Q: What does GGA-PBE give for EuGdO2Cl [C2/m, #12]?
A: The average volume per atom is 19.2 Å3/atom.

Q: What does r²SCAN give for the barium hafnium nitride BaHfN2 [P4/nmm, #129]?
A: The average volume per atom is 17.9 Å3/atom.

Task: estimate the GGA-PBE result for Ba3ScS4Br [I4/mcm, #140].
Answer: average volume per atom 29.4 Å3/atom

Task: estimate the r²SCAN result for NaSc2TaC2 [P63/mmc].
Answer: average volume per atom 17.3 Å3/atom

Q: What does r²SCAN give for the protactinium manganese silicide PaMnSi2 [Cmcm, #63]?
A: The average volume per atom is 17.0 Å3/atom.

Experiment gives GdIr2 (Fd-3m) a volume of 17.93 Å³/atom (diffraction).
Task: estimate the GGA-PBE result for GdIr2 [P63/mmc].
Answer: average volume per atom 18.3 Å3/atom

Task: estimate the GGA-PBE result for Cr2S15 [R3].
Answer: average volume per atom 26.9 Å3/atom

Q: What does HSE give for the rubidium potassium silver antimonide RbK2Ag3Sb2 [R-3m, #166]?
A: The average volume per atom is 32.8 Å3/atom.

Task: estimate the r²SCAN result for the lithium cerium osmium silicide LiCeOsSi2 [P4/nmm, #129].
Answer: average volume per atom 18.0 Å3/atom

Task: estimate the r2SCAN+rVV10 result for Sr(OH)2·2H2O [Fmm2, #42].
Answer: average volume per atom 9.9 Å3/atom

When MgI2 (P-3m1) is measured, the volume is 34.18 Å³/atom (150 K, diffraction).
Q: What does r2SCAN+rVV10 give for MgI2 [Fm-3m]?
A: The average volume per atom is 34.7 Å3/atom.

As measured, ScRh3B (Pm-3m) has a volume of 13.56 Å³/atom (diffraction).
Task: estimate the r²SCAN result for ScRh3B [P63/mmc].
Answer: average volume per atom 13.6 Å3/atom

Task: estimate the r²SCAN result for Li8Sb2Te [Immm].
Answer: average volume per atom 19.2 Å3/atom

Measurements on RbBF4 (Pnma) find a volume of 15.61 Å³/atom (diffraction).
Task: estimate the r2SCAN+rVV10 result for RbBF4 [I-42m, #121].
Answer: average volume per atom 17.0 Å3/atom

Task: estimate the r²SCAN result for ZrTi2AuN [P4/mmm].
Answer: average volume per atom 15.2 Å3/atom

In the lab, RbInS2 (C2/c) shows a volume of 29.33 Å³/atom (diffraction).
Q: What does r²SCAN give for the rubidium indium sulfide RbInS2 [I4/mcm, #140]?
A: The average volume per atom is 27.7 Å3/atom.

Q: What does r2SCAN+rVV10 give for KCu2NbS4 [Ama2]?
A: The average volume per atom is 22.8 Å3/atom.

Task: estimate the r²SCAN result for the hafnium zinc carbide Hf2ZnC [Cmcm, #63].
Answer: average volume per atom 15.6 Å3/atom

Q: What does r2SCAN+D4 give for HgP2 [P-3m1]?
A: The average volume per atom is 23.1 Å3/atom.

Experimentally, Ni3TeO6 (R3) has a volume of 10.34 Å³/atom (diffraction).
Q: What does r²SCAN give for Ni3TeO6 [Pc, #7]?
A: The average volume per atom is 10.0 Å3/atom.

Q: What does r²SCAN give for ruarsite (RuAsS) [P21/c, #14]?
A: The average volume per atom is 16.4 Å3/atom.

Task: estimate the r2SCAN+U result for the cesium cobalt oxide Cs3Co2O5 [P212121, #19].
Answer: average volume per atom 20.6 Å3/atom

Task: estimate the r2SCAN+rVV10 result for the lanthanum rhodium chloride La4RhCl5 [Immm, #71].
Answer: average volume per atom 27.8 Å3/atom

Q: What does optB86b-vdW give for the calcium thorium platinum antimonide CaThPt2Sb2 [P-4m2, #115]?
A: The average volume per atom is 25.3 Å3/atom.

Q: What does r²SCAN give for LiNdO2 [Pmmn]?
A: The average volume per atom is 12.5 Å3/atom.

Q: What does r2SCAN+U give for the rubidium barium nickel oxide RbBaNiO3 [Cmce, #64]?
A: The average volume per atom is 17.9 Å3/atom.

Task: estimate the r²SCAN result for the rubidium dysprosium fluoride Rb3DyF6 [Fm-3m, #225].
Answer: average volume per atom 21.9 Å3/atom

Q: What does r2SCAN+rVV10 give for the potassium thorium iodide KThI4 [C2/c, #15]?
A: The average volume per atom is 39.8 Å3/atom.

Q: What does r2SCAN+rVV10 give for ZnSiP2 [P-4m2]?
A: The average volume per atom is 18.7 Å3/atom.

Q: What does r2SCAN+rVV10 give for the silver iron chromium fluoride AgFeCrF7 [Cc, #9]?
A: The average volume per atom is 12.4 Å3/atom.

Experimentally, AgRuF7 (P21/c) has a volume of 14.41 Å³/atom (diffraction).
Q: What does r²SCAN give for the silver ruthenium fluoride AgRuF7 [C2/c, #15]?
A: The average volume per atom is 16.3 Å3/atom.

Q: What does r2SCAN+rVV10 give for the lead lanthanum chloride Pb3La2Cl12 [P-3, #147] (treated as non-magnetic)?
A: The average volume per atom is 26.1 Å3/atom.